First-principles data

[DFT (r2SCAN)] tetragonal Mo5As4 [I4/m]: highest zone-centre vibrational wavenumber excluding the longitudinal-optical (LO) shift = 323 cm⁻¹
[r2SCAN+U] triclinic Na5Cu3HAs4O16 [P-1]: highest zone-centre vibrational wavenumber excluding the longitudinal-optical (LO) shift = 1419 cm⁻¹
[DFT (r2SCAN)] orthorhombic CsN [Immm]: highest zone-centre vibrational wavenumber excluding the longitudinal-optical (LO) shift = 1405 cm⁻¹, Raman scattering efficiency of the strongest peak in the 700–1400 cm⁻¹ range = 0.0 10⁻⁹ per cm and steradian, Raman efficiency summed over all non-longitudinal modes between 700 and 1400 cm⁻¹ = 0.0 10⁻⁹ per cm and steradian
[DFT (r2SCAN)] Sr3Ag6Cd5 [Immm]: highest zone-centre vibrational wavenumber excluding the longitudinal-optical (LO) shift = 151 cm⁻¹, min. optical phonon freq. = 37 cm⁻¹, frequency of Sr vibrating in phase with its periodic images = 99 cm⁻¹
[DFT (r2SCAN)] orthorhombic Ti2BN [Cmcm]: highest zone-centre vibrational wavenumber excluding the longitudinal-optical (LO) shift = 803 cm⁻¹, position of the strongest Raman peak between 700 and 1400 cm⁻¹ = 803 cm⁻¹
[DFT (r2SCAN)] rhombohedral ZrTa2C2 [R-3m]: highest zone-centre vibrational wavenumber excluding the longitudinal-optical (LO) shift = 618 cm⁻¹, min. optical phonon freq. = 100 cm⁻¹, rms vibrational wavenumber = 389 cm⁻¹
[r2SCAN+U] orthorhombic NH4Cu(HSeO3)2Cl [Pnma]: highest zone-centre vibrational wavenumber excluding the longitudinal-optical (LO) shift = 3410 cm⁻¹
[DFT (r2SCAN)] hexagonal YAl3Ge3 [P63/mmc]: highest zone-centre vibrational wavenumber excluding the longitudinal-optical (LO) shift = 413 cm⁻¹, min. optical phonon freq. = -161 cm⁻¹
[r2SCAN+rVV10] trigonal Cs2PaF6 [P-3m1]: highest zone-centre vibrational wavenumber excluding the longitudinal-optical (LO) shift = 527 cm⁻¹
[DFT (r2SCAN)] CoTe [P63/mmc]: highest zone-centre vibrational wavenumber excluding the longitudinal-optical (LO) shift = 189 cm⁻¹, min. optical phonon freq. = 124 cm⁻¹, rms vibrational wavenumber = 131.9 cm⁻¹
[r2SCAN+U] tetragonal CrTaO4 [I41md]: highest zone-centre vibrational wavenumber excluding the longitudinal-optical (LO) shift = 858 cm⁻¹, ratio of strongest-line to total infrared intensity (I_max/I_tot) = 20 %, IR intensity of the strongest mode = 1558 km/mol per formula unit, ΣI_IR/V (all modes) = 119.81 km/mol per Å³
[r2SCAN+rVV10] orthorhombic K2DyCl5 [Pnma]: highest zone-centre vibrational wavenumber excluding the longitudinal-optical (LO) shift = 265 cm⁻¹, position of the strongest Raman peak between 120 and 400 cm⁻¹ = 249 cm⁻¹, Raman scattering efficiency of the strongest peak in the 120–400 cm⁻¹ range = 38.7 10⁻⁹ per cm and steradian, fraction of the full spectrum's integrated Raman intensity due to the strongest line from 120 to 400 cm⁻¹ = 35 %, Raman efficiency summed over all non-longitudinal modes between 120 and 400 cm⁻¹ = 90.0 10⁻⁹ per cm and steradian
[DFT (r2SCAN)] orthorhombic BaRhBi2 [Cmcm]: highest zone-centre vibrational wavenumber excluding the longitudinal-optical (LO) shift = 174 cm⁻¹, min. optical phonon freq. = 31 cm⁻¹, rms vibrational wavenumber = 98.2 cm⁻¹
[r2SCAN+U] orthorhombic BaCu2O3 [Cmmm]: highest zone-centre vibrational wavenumber excluding the longitudinal-optical (LO) shift = 583 cm⁻¹, ratio of strongest-line to total infrared intensity (I_max/I_tot) = 36 %, IR intensity of the strongest mode = 1194 km/mol per formula unit, ΣI_IR/V (all modes) = 37.33 km/mol per Å³, ν (strongest IR line) = 446 cm⁻¹
[r2SCAN+rVV10] AgInGeS4 [I-4]: highest zone-centre vibrational wavenumber excluding the longitudinal-optical (LO) shift = 391 cm⁻¹, ν (strongest IR line) = 355 cm⁻¹, ratio of strongest-line to total infrared intensity (I_max/I_tot) = 39 %, IR intensity of the strongest mode = 722 km/mol per formula unit, ΣI_IR/V (all modes) = 11.48 km/mol per Å³
[DFT (r2SCAN)] tetragonal BaAu4Al4 [I4/m]: highest zone-centre vibrational wavenumber excluding the longitudinal-optical (LO) shift = 370 cm⁻¹, min. optical phonon freq. = 21 cm⁻¹, frequency of Ba vibrating in phase with its periodic images = 71 cm⁻¹
[DFT (r2SCAN)] monoclinic BaBiBS4 [C2/m]: highest zone-centre vibrational wavenumber excluding the longitudinal-optical (LO) shift = 910 cm⁻¹
[DFT (r2SCAN)] Sc2ZrCo [Pnma]: highest zone-centre vibrational wavenumber excluding the longitudinal-optical (LO) shift = 260 cm⁻¹, min. optical phonon freq. = -14 cm⁻¹
[DFT (r2SCAN)] melilite-type Sr2ZnSi2O7: highest zone-centre vibrational wavenumber excluding the longitudinal-optical (LO) shift = 1008 cm⁻¹, position of the strongest Raman peak between 120 and 400 cm⁻¹ = 314 cm⁻¹, Raman scattering efficiency of the strongest peak in the 120–400 cm⁻¹ range = 11.9 10⁻⁹ per cm and steradian, fraction of the full spectrum's integrated Raman intensity due to the strongest line from 120 to 400 cm⁻¹ = 14 %, Raman efficiency summed over all non-longitudinal modes between 120 and 400 cm⁻¹ = 28.6 10⁻⁹ per cm and steradian; vs expt.: highest zone-centre phonon = 1007 cm⁻¹ (powder, FT-IR absorption in KBr discs)
[DFT (r2SCAN)] CaGeO3 wollastonite [P-1]: highest zone-centre vibrational wavenumber excluding the longitudinal-optical (LO) shift = 943 cm⁻¹, intensity of the strongest IR band in the 770–1250 cm⁻¹ region relative to the total IR intensity at all frequencies = 15 %, IIR of the most intense line in the range 770–1250 cm⁻¹ = 430 km/mol per formula unit, summed intensity of all IR-active modes within 770–1250 cm⁻¹ per unit volume = 13.87 km/mol per Å³, frequency of the strongest IR mode between 770 and 1250 cm⁻¹ = 771 cm⁻¹
[DFT (r2SCAN)] monoclinic Ti3SnO8 [P2]: highest zone-centre vibrational wavenumber excluding the longitudinal-optical (LO) shift = 805 cm⁻¹, Raman scattering efficiency of the strongest peak in the 120–400 cm⁻¹ range = 828.2 10⁻⁹ per cm and steradian, fraction of the full spectrum's integrated Raman intensity due to the strongest line from 120 to 400 cm⁻¹ = 11 %, Raman efficiency summed over all non-longitudinal modes between 120 and 400 cm⁻¹ = 2934.4 10⁻⁹ per cm and steradian
[r2SCAN+rVV10] RbSnH [P21/m]: highest zone-centre vibrational wavenumber excluding the longitudinal-optical (LO) shift = 1540 cm⁻¹, Raman scattering efficiency of the strongest peak in the 120–400 cm⁻¹ range = 6658.1 10⁻⁹ per cm and steradian, fraction of the full spectrum's integrated Raman intensity due to the strongest line from 120 to 400 cm⁻¹ = 27 %, Raman efficiency summed over all non-longitudinal modes between 120 and 400 cm⁻¹ = 11912.5 10⁻⁹ per cm and steradian
[DFT (r2SCAN)] trigonal BaGeTeO6 [P312]: highest zone-centre vibrational wavenumber excluding the longitudinal-optical (LO) shift = 712 cm⁻¹, position of the strongest Raman peak between 120 and 400 cm⁻¹ = 220 cm⁻¹, Raman scattering efficiency of the strongest peak in the 120–400 cm⁻¹ range = 22.0 10⁻⁹ per cm and steradian, fraction of the full spectrum's integrated Raman intensity due to the strongest line from 120 to 400 cm⁻¹ = 7 %, Raman efficiency summed over all non-longitudinal modes between 120 and 400 cm⁻¹ = 32.3 10⁻⁹ per cm and steradian
[DFT (r2SCAN)] β-BaZr(PO4)2: highest zone-centre vibrational wavenumber excluding the longitudinal-optical (LO) shift = 1210 cm⁻¹, B (hydrostatic compression) = 65 GPa
[DFT (r2SCAN)] alpha-BeSO4: highest zone-centre vibrational wavenumber excluding the longitudinal-optical (LO) shift = 1145 cm⁻¹, position of the strongest Raman peak between 120 and 400 cm⁻¹ = 360 cm⁻¹, Raman scattering efficiency of the strongest peak in the 120–400 cm⁻¹ range = 24.0 10⁻⁹ per cm and steradian, fraction of the full spectrum's integrated Raman intensity due to the strongest line from 120 to 400 cm⁻¹ = 19 %, Raman efficiency summed over all non-longitudinal modes between 120 and 400 cm⁻¹ = 28.2 10⁻⁹ per cm and steradian
[r2SCAN+rVV10] Bi4O5I2 [P21/c]: highest zone-centre vibrational wavenumber excluding the longitudinal-optical (LO) shift = 771 cm⁻¹
[DFT (r2SCAN)] monoclinic MnFeSi2 [P21]: highest zone-centre vibrational wavenumber excluding the longitudinal-optical (LO) shift = 461 cm⁻¹